Computed values

Task: estimate the GGA-PBE result for CoAgCu6 in P4/mmm (ε_biax = -1% in the (001) plane) (remark: doubtful).
Answer: ε_⊥ (normal to the (001) plane) 1.440 %

Experimentally, MnSb (P63/mmc) has a formation enthalpy of -50 kJ/mol, or -0.26 eV/atom (298 K, thermochemical tables).
Task: estimate the MACE-MPA-0 (machine-learned potential) result for NiAs-type MnSb.
Answer: formation energy from the elements -0.06 eV atom⁻¹

Q: What does HSE give for Fe4Se3F5 in Cmcm (remark: not the ground state)?
A: The calculated bandgap is 0.00 eV.

Q: What does PBE+D3(BJ) give for WV2ReS8 in P-6m2?
A: The formation energy from the elements is -0.85 eV atom⁻¹.

In experiments on unstrained SiC (α, wurtzite, P63mc), the electron mass is 0.6 m_e.
Q: What does GFN1-xTB (tight binding) give for SiC in P3m1 (+3% strain along the [0001] axis, no transverse cell relaxation)?
A: The average electron effective mass is 0.61 m0.

Task: estimate the DFT-LDA result for Na2Cd3Te4 in P-43m.
Answer: c44 8.75 GPa

In experiments on AlAs (F-43m), the volume is 22.67 Å³/atom (diffraction).
Task: estimate the r²SCAN+rVV10 result for WZ AlAs.
Answer: average volume per atom 22.7 Å³/atom

Experimentally, unstrained TiN (cubic, Fm-3m) has a bulk modulus of 325 GPa.
Task: estimate the r²SCAN result for TiN in Fm-3m (in the ZrN lattice).
Answer: B_0 87 GPa

Q: What does rev-vdW-DF2 give for β-Hg2MoO4 in P21/c?
A: The average volume per atom is 18.1 Å³/atom.

Q: What does Stillinger-Weber (force field) give for Zn4S3Se in P3m1 (ε_biax = +2% in the (0001) plane)?
A: The ΔE vs. the undeformed cell is 6.447 meV per atom and the average in-plane stress (tensile positive) is 2.549 GPa.

Task: estimate the PBE+D3(BJ) result for In6TeSe2S3 in Cm (-2.4% uniaxial strain parallel to [100]).
Answer: calculated bandgap 0.53 eV

Task: estimate the SCAN result for Ti3Sn in Pm-3m (+1.5% strain along the [001] axis, no transverse cell relaxation).
Answer: mean density of states in a window of roughly ±0.2 eV centred on E_F 1.222 states/eV per atom and mean magnitude of the group velocity on the Fermi surface 1.896 10⁵ m/s